Computed values

With optPBE-vdW, we obtain for Be2Si2Bi3Sb (space group C2) a volume of 27.4 Å³/atom. With TASK, we obtain for LuAgF4 (space group P4/mmm) a median energy of the optical transitions of 14.15 eV. With HSE06 hybrid DFT, we obtain for FeZrBa2O6 (space group Fm-3m) a volume of 13.4 Å³/atom. With rVV10, we obtain for CdPbS2 (space group P3m1) (at the lattice parameters of PbCdSe2) (remark: without LO-TO splitting) a top optical phonon of 268 cm-1. Calculations on RuMnHf2 (space group Fm-3m) (at the lattice parameters of Ta2MnRu) with DFT (PBEsol) (remark: doubtful) yield a spin polarisation near the Fermi level of -23.10 %. With HSE06 hybrid DFT, we obtain for lithium thioindate (space group P-4m2) a mean electron mass of 0.25 m_e. Calculations on GaCaSrSbO6 (space group I-4) with mBEEF (remark: doubtful) yield a hole mass (harmonic mean over directions) of 1.458 m_e. With r2SCAN meta-GGA, we obtain for Ba4PtPd (space group C2/m) a density of states within about 0.2 eV of the Fermi level of 0.491 states/eV per atom. Calculations on Rh5Ti (space group Cmmm) (under 10 GPa pressure) with r2SCAN meta-GGA yield a lowest optical phonon at the zone centre (negative if imaginary) of 148.0 cm⁻¹. With LAK, we obtain for In3Al2PAs4 (space group R3m) a calculated smallest direct gap of 1.402 eV. With r2SCAN meta-GGA, we obtain for ScAlO3 (space group R32) a volume of 10.1 Å³/atom. Experiment gives ScAlO3 (Pnma) a volume of 9.30 Å³/atom (283 K, diffraction). Calculations on AgSb (space group Fm-3m) with DFT-LDA yield a volume of 22.2 Å³/atom. Calculations on barium selenate (space group I41/amd) with HSE06 hybrid DFT yield a calculated band gap of 5.95 eV. With PBEsol+D4, we obtain for KBrCl2 (space group P63/mmc) (at the lattice parameters of RbBrCl2) (remark: without LO-TO splitting) a top optical phonon of 301 cm-1. Calculations on CaMgSeS (space group Amm2) (-3.6% uniaxial strain along [010], other dimensions held) with HSE06 hybrid DFT (remark: without LO-TO splitting) yield a top optical phonon of 374 cm-1. Calculations on calcium nitride bromide (space group R3m) with r2SCAN meta-GGA yield a volume of 20.6 Å³/atom. Calculations on ZrAg3KSe4 (space group P-43m) (ε_[110] = -0.8%, uniaxial) with DFT (PBEsol) yield a lowest optical phonon at the zone centre (negative if imaginary) of 41.56 cm⁻¹. Calculations on arsenic trisulfide (space group C2/m) (at the lattice parameters of As2Se3) with HSE06+D3(BJ) yield a calculated band gap of 1.07 eV. Measurements on unstrained As2S3 (amorphous) find an optical gap of 2.32 eV (Tauc plot). Calculations on RuYKH6 (space group F-43m) with PBEsol+DMFT yield a largest lasting moment of a d shell in the paramagnet of 0.040 μB and a largest instantaneous moment of a d shell of 1.278 μB. With HSE06 hybrid DFT, we obtain for Ni2Ga2Al (space group P-3m1) (-0.5% biaxial strain in the (0001) plane) a calculated band gap of 0.00 eV. With DFT (PBEsol), we obtain for Cu4AgLi5 (space group Cmmm) a lowest optical phonon at the zone centre (negative if imaginary) of 59.79 cm⁻¹. Calculations on ZnBe3SeTe3 (space group R3m) with HSE06 hybrid DFT yield a calculated smallest direct gap of 2.465 eV. Calculations on ZnAu2Pd (space group I-4m2) (at the lattice parameters of NiAu2Zn) with DFT-LDA yield a density of states within about 0.2 eV of the Fermi level of 0.246 states/eV per atom and a mean Fermi velocity of 10.80 10⁵ m/s. Calculations on Cu2Zr8InMg (space group I4/mmm) with HSE06 hybrid DFT yield a density of states within about 0.4 eV of the Fermi level of 0.612 states/eV per atom. With rigid-ion Morse (force field), we obtain for manganese metasilicate (space group R-3) (biaxially strained by +0.8% in the (0001) plane) an energy relative to the unstrained cell of 1.475 meV/atom and a mean in-plane stress, positive in tension of 2.921 GPa. Calculations on ZnPd5V (space group P4/mmm) with PET-OMat-S (machine-learned potential) yield an energy of formation of -0.26 eV/atom. With r2SCAN+SOC, we obtain for Pd2LaMg2 (space group I4/mmm) an energy of formation of -0.67 eV/atom. Calculations on Ru2LaSiAs (space group I4mm) with HISS yield an elastic constant C33 of 179.4 GPa, an elastic constant C44 of 96.95 GPa, a Poisson's ratio (Hill average) of 0.212, a longitudinal speed of sound in a polycrystal of 5.755 km/s, a transverse speed of sound in a polycrystal of 3.479 km/s and an elastic Debye temperature of 438.8 K. With PBEsol+D3, we obtain for γ-H4NBr (ε_[100] = +0.75%, uniaxial) an energy relative to the unstrained cell of 0.074 meV/atom and a uniaxial stress, positive in tension of 0.303 GPa. Calculations on CSe (space group P213) with r2SCAN+rVV10 (remark: without LO-TO splitting) yield a top optical phonon of 1029 cm-1. With HSE06 hybrid DFT, we obtain for AuPtRhZr (space group Pmmm) a bulk modulus of 217 GPa. Calculations on Zn2In7 (space group P-31m) with MS-PBEl yield an energy of formation of 0.07 eV/atom.